First-principles data

Crystal  Symmetry  Case  experiment  Method  Remark  Result
SrHfPt2  Amm2  -  -  vdW-DF-C09  -  formation energy -0.74 eV atom⁻¹
zinc-blende GeC  F-43m  -  -  r²SCAN  -  direction-averaged hole mass mh (harmonic mean) 0.325 m₀; GH 159.5 GPa; polycrystalline Young's modulus (Hill) 372.5 GPa; second-order elastic constant C12 111.4 GPa; second-order elastic constant C44 200.6 GPa
Sr2TiNbO6  P4/mmm  -  -  MACE-MPA-0 (machine-learned potential)  without LO-TO splitting  top zone-centre optical mode 562 cm-1
tetragonal PbSnO3  P4mm  -  PbSnO3 (Fd-3m): volume 15.39 Å³/atom (diffraction)  AM05  -  average volume per atom 13.8 Å^3/atom
hexagonal NiFe  P-6m2  -  NiFe (P4/mmm): volume 11.49 Å³/atom (diffraction)  EAM (force field)  -  average volume per atom 11.3 Å^3/atom
rhombohedral TiCrC2  R-3m  under biaxial strain of +1.6% in the (0001) plane, other dimensions fixed  -  PBE  -  near-Fermi-level density of states (DOS, window half-width ≈ 0.2 eV) 0.561 states/eV per atom; ⟨vF⟩ 2.593 10⁵ m/s
SnPtSe4  -  sheet, -1.2% biaxial strain in its plane  -  PBE  -  ionization potential (IP) 5.42 eV
HfZrSe4  -  sheet, +2% biaxial strain in its plane  -  HSE06@PBE  -  calculated E_gap 1.46 eV
tetragonal ordered PbS0.2Se0.8  I4/mmm  -2.25% isotropic strain within the (110) plane  -  PBEsol  -  average volume per atom 26.7 Å^3/atom
monoclinic Sb2SeTe2  C2/m  -  -  PET-OMAD-S (machine-learned potential)  doubtful: it includes the strain energy of another functional's geometry  formation energy -0.10 eV atom⁻¹
tetragonal Li2FeTe2  P-4m2  ferromagnetic (001) planes stacked antiferromagnetically  -  PBE  -  near-Fermi-level density of states (DOS, window half-width ≈ 0.4 eV) 0.672 states/eV per atom; largest single-site spin moment (m_max) 3.276 μB; ΔE relative to the FM-initialized calculation -13.41 meV per Fe atom
PbSi4  R3m  -  -  PBEsol  -  formation energy 0.27 eV atom⁻¹